formula	symmetry	system	lab value	functional	long-wavelength refractive index (HSE06-IPA)	Δn(ω→0) (IPA on HSE06 bands)
BiCrO3	#161	wavelength: 193	-	HSE06 with independent particles, at long wavelengths	2.39	0.043
CsSi8H	#10	wavelength: 193	-	HSE06 with independent particles, at long wavelengths	3.06	0.160
MnRh2O4	Fd-3m	wavelength: 193	-	HSE06 with independent particles, at long wavelengths	2.34	0.000
Mn3NbO8	P1	wavelength: 193	-	HSE06 with independent particles, at long wavelengths	2.48	0.194
MnAl4As2P2Se	#44	wavelength: 248	-	HSE06 with independent particles, at long wavelengths	2.65	0.011
zinc-blende ZnS	-	wavelength: 193	refractive index 2.36 (zincblende, single crystal, n0); ZnS (wurtzite, P63mc): size of the birefringence 0.004 (single crystal, at 1400 nm)	HSE06 with independent particles, at long wavelengths	2.22	0.000
Pt2GaSbS2	#4	wavelength: 248	-	HSE06 with independent particles, at long wavelengths	3.86	0.157
YAgO2	R-3m	wavelength: 193	-	HSE06 with independent particles, at long wavelengths	2.01	0.063
CrH3	#167	wavelength: 193	-	HSE06 with independent particles, at long wavelengths	2.30	0.034
AgZn2InTe4	#121	wavelength: 248	-	HSE06 with independent particles, at long wavelengths	2.75	0.006
CaYFeO4	#36	wavelength: 193	-	HSE06 with independent particles, at long wavelengths	2.00	0.044
SrTi3O7	P21/m	wavelength: 193	-	HSE06 with independent particles, at long wavelengths	2.07	0.053
Bi2FeCrO6	R3	wavelength: 193	-	HSE06 with independent particles, at long wavelengths	2.41	0.067
defect chalcopyrite ZnAl2Te4	-	wavelength: 193	-	HSE06 with independent particles, at long wavelengths	2.63	0.004
LuY(BO3)2	R-3	wavelength: 589	-	HSE06 with independent particles, at long wavelengths	1.73	0.049
spinel Mg2GeO4	-	wavelength: 589	refractive index 1.769 (powder, at 589 nm, grain immersion in white light)	HSE06 with independent particles, at long wavelengths	1.72	0.000